Calculations on HfMoGa (Imma) with r²SCAN yield an atomic volume of 17.2 Å³/atom.
Calculations on La<sub>4</sub>CoGa (C2/c) with r²SCAN yield an atomic volume of 29.4 Å³/atom.
With r2SCAN+rVV10, we obtain for FrCaBr<sub>3</sub> (Pm-3m) an atomic volume of 36.5 Å³/atom.
Calculations on Mo<sub>2</sub>O<sub>2</sub>(PO<sub>4</sub>)(P<sub>2</sub>O<sub>7</sub>) (P-1) with r2SCAN+U yield an atomic volume of 15.4 Å³/atom.
Calculations on CdInGaTeSe3 (P1) with r2SCAN+rVV10 yield an atomic volume of 29.0 Å³/atom.
With r²SCAN, we obtain for CdTi(SO<sub>4</sub>)<sub>3</sub> (R3c) an atomic volume of 13.8 Å³/atom.
Calculations on MgCrPt6 (P4/mmm) with r²SCAN yield an atomic volume of 15.0 Å³/atom.
When Be2B (Fm-3m) is measured, the volume is 8.49 Å³/atom (diffraction). With r²SCAN, we obtain for antifluorite Be<sub>2</sub>B an atomic volume of 8.0 Å³/atom.
With r2SCAN+rVV10, we obtain for YMg<sub>2</sub>Bi<sub>2</sub> (P-3m1) an atomic volume of 28.6 Å³/atom.
Calculations on Mg6AlBi (Amm2, orthorhombic) with r²SCAN yield an atomic volume of 22.6 Å³/atom.
Calculations on Mg<sub>5</sub>ZrAu<sub>6</sub> (Immm) with r²SCAN yield an atomic volume of 18.1 Å³/atom.
Calculations on YRu<sub>2</sub>Ga<sub>3</sub> (Cmcm) with r²SCAN yield an atomic volume of 17.3 Å³/atom.
With r2SCAN+rVV10, we obtain for Cs<sub>3</sub>Tl<sub>3</sub>PbCl<sub>8</sub> (R-3m) an atomic volume of 38.2 Å³/atom.
Calculations on SrAuIn<sub>2</sub> (P2<sub>1</sub>/m) with r²SCAN yield an atomic volume of 27.6 Å³/atom.
Calculations on Rb2NpPuS4 (P2/m) with r2SCAN+rVV10 yield an atomic volume of 28.5 Å³/atom.
When CaPtF6 (R-3) is measured, the volume is 14.64 Å³/atom (diffraction). Calculations on CaPtF6 (R-3) with r²SCAN yield an atomic volume of 14.7 Å³/atom.
Measurements on SrCu(TeO3)2 (P4132) find a volume of 16.17 Å³/atom (diffraction). With r²SCAN, we obtain for SrCu(TeO<sub>3</sub>)<sub>2</sub> (C2/c) an atomic volume of 16.6 Å³/atom.
Calculations on YbPd<sub>2</sub>SiP (I4mm) with r²SCAN yield an atomic volume of 16.6 Å³/atom.
With r²SCAN, we obtain for Y<sub>3</sub>Pd<sub>4</sub>Al<sub>7</sub> (C2/m) an atomic volume of 18.3 Å³/atom.
Calculations on Ag<sub>2</sub>PbOsCl<sub>8</sub> (P2/m) with r2SCAN+rVV10 yield an atomic volume of 24.3 Å³/atom.
Calculations on C<sub>44</sub>H<sub>22</sub>F<sub>4</sub>N<sub>4</sub> (P-1) with r2SCAN+rVV10 yield an atomic volume of 10.0 Å³/atom.
With r2SCAN+rVV10, we obtain for K4Y3UTe8 (R-3m, rhombohedral) an atomic volume of 35.5 Å³/atom.
Calculations on NaTlIn<sub>2</sub>Br<sub>4</sub> (P2/m) with r2SCAN+rVV10 yield an atomic volume of 33.2 Å³/atom.
Calculations on BaRhCuSb2 (P4/nmm) with r²SCAN yield an atomic volume of 23.5 Å³/atom.